First-principles data

r2SCAN gives Pt₃Bi₂Se₂ (C2/m, no. 12) a bulk elastic modulus of 66 GPa.

r2SCAN gives Sr₂Mn₂O₅ (Pbam, no. 55) a bulk elastic modulus of 123 GPa.

r2SCAN predicts that SmZnAsO (P4/nmm, no. 129) has a bulk elastic modulus of 81 GPa.

r2SCAN gives BaIn₂Te₄ (Cccm, no. 66) a bulk elastic modulus of 21 GPa.

r²SCAN+rVV10 gives Nb₄SiSb₂ (I4/mcm, no. 140) a bulk elastic modulus of 136 GPa.

r2SCAN gives NiAuSb₄ (P2₁/c, no. 14) a bulk elastic modulus of 89 GPa.

PBEsol gives ScRu₃Al₂ (Cmmm, no. 65) a bulk elastic modulus of 190 GPa.

r2SCAN gives La₃PtSi₂ (Pnma, no. 62) a bulk elastic modulus of 57 GPa.

r2SCAN gives Tl₂MnSnTe₄ (I4̄2m, no. 121) a bulk elastic modulus of 23 GPa.

r2SCAN predicts that Na₂Ga₂GeS₆ (Fdd2, no. 43) has a bulk elastic modulus of 29 GPa.

r2SCAN gives V₄Ga₃ (I4/mmm, no. 139) a bulk elastic modulus of 113 GPa.

PBEsol gives dirubidium trisulfide (Cmc2₁, no. 36) a bulk elastic modulus of 15 GPa.

r2SCAN gives CrPt₆Al (P4/mmm, no. 123) a bulk elastic modulus of 241 GPa.

r2SCAN gives Hf₃Te (I4̄, no. 82) a bulk elastic modulus of 122 GPa.

r²SCAN+U predicts that Fe₃PaO₈ (Cm, no. 8) has a bulk elastic modulus of 168 GPa.

r²SCAN+rVV10 gives HfIn (P4/mmm) a bulk elastic modulus of 111 GPa.

r2SCAN predicts that NaBaY(BO₃)₂ (R3̄, no. 148) has a bulk elastic modulus of 72 GPa.

r2SCAN predicts that Y3TaO7 (C2221) has a bulk elastic modulus of 148 GPa.

r2SCAN predicts that La₂PdAs₂ (P6₃/mmc, no. 194) has a bulk elastic modulus of 86 GPa.

r2SCAN gives Hf3SiC2 (P63/mmc) a bulk elastic modulus of 190 GPa.

r²SCAN+U predicts that Cu₂(PO₄)F (C2/c, no. 15) has a bulk elastic modulus of 139 GPa.

r2SCAN predicts that BeGeN2 (I-42d) has a bulk elastic modulus of 209 GPa.

r²SCAN+rVV10 gives La₃HfBi₅ (P6₃/mcm, no. 193) a bulk elastic modulus of 61 GPa.

r2SCAN gives CsPt₂S₃ (R3̄m, no. 166) a bulk elastic modulus of 35 GPa.

r2SCAN gives BaZr₂O₅ (C2/m, no. 12) a bulk elastic modulus of 126 GPa.

r2SCAN predicts that Y2Co3Ge5 (Ibam) has a bulk elastic modulus of 123 GPa.

r²SCAN+D4 predicts that Bi₃Se₂S (P3̄m1, no. 164) has a bulk elastic modulus of 32 GPa.

r2SCAN predicts that Li₃Sc₂ (I4/mmm, no. 139) has a bulk elastic modulus of 28 GPa.

r2SCAN predicts that NiCu₂Zn (P4/mmm, no. 123) has a bulk elastic modulus of 167 GPa.

r2SCAN predicts that β-silver gallate has a bulk elastic modulus of 113 GPa. Experimentally, AgGaO2 (delafossite, R-3m) has a bulk modulus of 172 GPa (powder, high-pressure X-ray diffraction).

r²SCAN+rVV10 predicts that AgBiP2S6 (P-1) has a bulk elastic modulus of 29 GPa.

r2SCAN gives barium indium niobate (Fm3̄m, no. 225) a bulk elastic modulus of 157 GPa.